Simulation summary

| Formula | Symmetry | System | Method | Remark | Result | measured |
|---|---|---|---|---|---|---|
| HfTaNbC3 | I4mm | (110) facet, 4.5 Å slab | MACE-MPA-0 (machine-learned potential) | - | surface energy per unit area 1.94 J m-2 | - |
| Ti2GeSi3 | C222_1 | (110) facet, 11.9 Å slab | PBEsol | - | surface energy per unit area 1.91 J m-2 | - |
| chalcopyrite CuAlS2 | - | substitutional Br on the S site, 1 of 16 replaced | PBE+D3(BJ) | doubtful | net spin magnetisation per cell 0.003 μ_B; largest single-site spin moment (m_max) 0.000 μ_B | - |
| PbPTe3 | R-3 | sheet, 1-layer slab | r²SCAN+rVV10 | - | cleavage energy 0.24 J m-2 | - |
| L11 NiCu | - | - | LDA | doubtful | mean density of states in a window of roughly ±0.2 eV centred on EF 0.796 states/eV per atom | - |
| ScPtIn | P31m | neutral antisite In on the Sc sublattice, 27-atom host supercell, chemical potentials taken from the elemental phases | PBE | doubtful: it includes the strain energy of another functional's geometry | E_f 1.78 eV | - |
| TaNbC | P3m1 | substitutional Pb on the Ta site, with 25% lead | LAK | - | mean density of states in a window of roughly ±0.4 eV centred on EF 0.332 states/eV per atom | - |
| fluorite-type LuH2 | Fm-3m | (111) facet, 14.5 Å slab | revPBE | - | mean density of states in a window of roughly ±0.2 eV centred on EF 0.160 states/eV per atom | - |
| SnGeO4 | Cmmm | (010) facet, 9.8 Å slab | BLYP | - | ionization energy 6.88 eV | - |
| TiWGe2Si2 | F222 | V substituting for Ti, 16.7% V | PBEsol | - | mean density of states in a window of roughly ±0.4 eV centred on EF 0.411 states/eV per atom | - |
| rock-salt HfN | Fm-3m | neutral N monovacancy, 32 atoms per supercell | PBEsol | - | mean density of states in a window of roughly ±0.4 eV centred on EF 0.323 states/eV per atom | - |
| CoPdGe2 | Pmn2_1 | (100) facet, 10.2 Å slab | PBEsol | - | work function Φ 4.61 eV | - |
| PdAu | R-3m | neutral O interstitial, +0.8% biaxial strain in the (0001) plane (cubic {111}), 32-atom supercell, Au-rich conditions | r²SCAN | doubtful: it includes the strain energy of another functional's geometry | E_f 1.33 eV | - |
| AuInSb | Amm2 | - | r²SCAN | - | density 9.542 g/cm³; mean distance to the closest neighbouring atom 2.847 angstrom; unit-cell parameter a 4.569 angstrom; b-axis lattice constant 9.986 angstrom; lattice parameter c 13.23 angstrom; mean bond length at the Sb site for 4-fold coordination 2.952 angstrom | - |
| CdZn3SO3 | Pm | substitutional Ag on the Cd site, +1.5% biaxial strain in the (001) plane (indexed on the ordered cell), 1 in 4 | r²SCAN+D4 | - | net spin magnetisation per cell 1 μ_B; largest single-site spin moment (m_max) 0.298 μ_B | - |
| Al2CO | P-6m2 | (11-20) facet, 3.4 Å slab | HSE06@PBE | - | theoretical direct band gap 3.582 eV | - |
| Ge2SbBiSe5 | P3m1 | sheet, 1-layer slab | LDA | doubtful | ionization energy 5.30 eV | - |
| cubic perovskite KTaO3 | - | - | PBEsol | - | unit-cell parameter a 3.990 angstrom | a = 3.99 Å (perovskite, cubic perovskite cell) |
| MnP-type PdSi | - | (001) facet, 12.4 Å slab | rev-vdW-DF2 | - | theoretical VBM–CBM gap 0.00 eV | bulk PdSi (B31, Pnma): band gap = 0 eV (a metal, no gap) |
| Ru | - | (10-10) film, approx. thickness 7 Å, Ir instead of the outermost Ru | PBE | - | work function Φ 5.32 eV | - |
| BiSbSeTe2 | C2/m | sheet, 3 layers | PBE+D3(BJ) | - | conduction-band effective mass 0.08 mₑ | - |
| TaNb2Co3 | P4/mmm | W substituting for Nb, 1 in 8 | r²SCAN+rVV10 | doubtful: it includes the strain energy of another functional's geometry | substitution energy 0.77 eV | - |
| K2Mg5Sn3 | I4/mmm | - | r²SCAN | - | mean density of states in a window of roughly ±0.4 eV centred on EF 0.209 states/eV per atom | - |
| rhombohedral Ba2BiTaO6 | - | neutral Ta monovacancy, 40 atoms per supercell | PBE | doubtful: the moment doesn't fit the electron count, so bands are partly filled on this k-mesh | theoretical maximum gap around the Fermi energy 1.434 eV; theoretical energy gap between occupied and unoccupied states 0.000 eV | Ba2BiTaO6 (R-3): band gap = 3.2 eV (film, 40 nm, optical absorption) |
| Cd2Hg2SeTe3 | P3m1 | - | AM05 | doubtful: it includes the strain energy of another functional's geometry | E_form -0.28 eV/atom | - |
| HfSiO4 | I4_1md | - | LAK | - | conduction-band effective mass 1.43 mₑ | - |
| KInTe2 | I4/mcm | (101) surface, 11.4 Å film | PBE | - | ionization energy 4.81 eV | - |
| Mg2CdCuZn4O8 | Pm | - | SevenNet-0 (machine-learned potential) | - | E_form -1.56 eV/atom | - |
| HgZnSSe | P3m1 | - | LDA | - | theoretical energy gap between occupied and unoccupied states 0.035 eV | - |
| Hf2ZrSe3Te3 | Cm | sheet, 2L | PBE+D3(BJ) | - | mean density of states in a window of roughly ±0.2 eV centred on EF 0.185 states/eV per atom | - |
| Si2SnGeO8 | Cmm2 | neutral Si vacancy (site 2 of 2), 24-atom cell, from the pure elements | PBEsol | - | E_f 13.91 eV | - |
| K4MgNi3F12 | Im-3m | - | PBEsol | not the ground state | average volume per atom 12.8 Å^3/atom | - |